DFT results

formula & symmetry & system & method & remark & net moment [μB per atom] & lab value \\
\hline
Pd2Co2GeSi & P-6m2 & - & DFT-PBEsol & not the ground state; doubtful & 0.16 & - \\
SrRuO3 & I4/mcm & -1% biaxial strain in the (001) plane & DFT-PBE & - & 0.38 & unstrained SrRuO3 (Pnma): saturation moment per atom 0.32 μB \\
FeHfO$_3$ & R$\bar{3}$ & - & DFT-r2SCAN & - & 0.80 & - \\
O$_4$TiV & Cmmm & +1.5% isotropic strain within the (100) plane & PBEsol+U & - & 0.17 & - \\
Fe$_5$Pt & P$\bar{3}$m1 & - & DFT-PBE & - & 2.26 & - \\
F$_5$KMn & Cmce & - & DFT-r2SCAN & - & 0.43 & - \\
RbCr8O16 & P-1 & - & PBE+U & - & 0.68 & - \\
BiSe$_4$V & P$\bar{6}$m2 & +0.5% isotropic strain within the (0001) plane & PBE+D3(BJ) & - & 0.17 & - \\
CoCu & C2/m & -1.6% [100] uniaxial strain & DFT-PBE & - & 0.79 & - \\
Be$_{15}$Cu$_8$V$_6$ & Fm$\bar{3}$m & - & DFT-PBE & - & 0.00 & - \\
Ca$_2$FeO$_6$Sb & P2$_1$/m & - & DFT-PBE & not the ground state & 0.47 & - \\
tetragonal Gd1 Ge2 Mn2 & I4/mmm & - & DFT-r2SCAN & - & 2.78 & saturation moment per atom 0.72 μB (ThCr2Si2 type, 4.2 K, at 120 kOe) \\
manganese metavanadate & C2/m & - & DFT (LDA) & - & 0.55 & - \\
MnRhCoSn & F-43m & at 15 GPa & DFT-PBE & - & 1.25 & MnRhCoSn (F-43m) at ambient pressure: saturation moment per atom 1.208 μB (5 K, SQUID magnetometry) \\
S$_8$Se$_2$Sn$_3$V$_2$ & P3m1 & - & DFT-PBEsol & - & 0.14 & - \\
HfSe$_6$TaV & P3m1 & +1.5% isotropic strain within the (0001) plane & PBE+D3(BJ) & - & 0.12 & - \\
Au$_2$CoCu & C2/m & - & DFT-PBE & - & 0.44 & - \\
Ni$_4$Si$_7$V$_4$ & I4/mmm & - & DFT-PBE & - & 0.04 & - \\
Cr2PCl & R3m & - & RPBE & - & 2.00 & - \\
copper chromium disulfide & R3m & - & PBEsol+U & - & 0.75 & - \\
Cr2Nb2C3 & I4/mmm & - & DFT (LDA) & - & 0.06 & - \\
Co$_2$K$_2$O$_3$ & P2$_1$/c & - & PBE+U & - & 0.00 & - \\
CoCuPt & P3m1 & - & DFT-PBEsol & - & 0.64 & - \\
Cu2CoSiS4 & I-42m & at 5 GPa & DFT-PBEsol & - & 0.00 & - \\
As$_2$Co$_2$La & I4/mmm & fixed LaCo$_2$P$_2$ cell & DFT (LDA) & - & 0.00 & unstrained As2Co2La (I4/mmm): saturation moment per atom 0.2 μB (single crystal, 2 K, magnetization against field) \\
BiFeO3 & R3c & +1% biaxial strain in the (0001) plane & LDA+U & not the ground state & 1.00 & BiFeO3 (perovskite): saturation moment per atom 0.01 μB (in a saturating field, 5 K, weak ferromagnetism of canted antiferromagnet, epitaxial film, SQUID magnetometry) \\
Fe$_5$O$_8$Zn & Cm & - & DFT-r2SCAN & - & 1.00 & Zn0.5Fe2.5O4 (alloy, spinel, Fd-3m): saturation moment per atom 0.829 μB \\
C14 Laves phase NbFe2 & P63/mmc & +1.5% shear strain between [0001] and [1-100] & DFT-PBE & - & 0.74 & - \\
FeMnO$_6$Sr$_2$ & P4/mmm & - & DFT-PBE & - & 0.67 & - \\
BFe$_3$Ga & Pm$\bar{3}$m & fixed Fe$_3$GaN cell & DFT-PBEsol & doubtful & 0.81 & - \\
corundum-type V2O3 & R-3c & spins alternating (10-10) planes & DFT-r2SCAN & - & 0.00 & - \\
AgAlCoPt & F$\bar{4}$3m & fixed RuPtAgAl cell & AM05 & - & 0.21 & - \\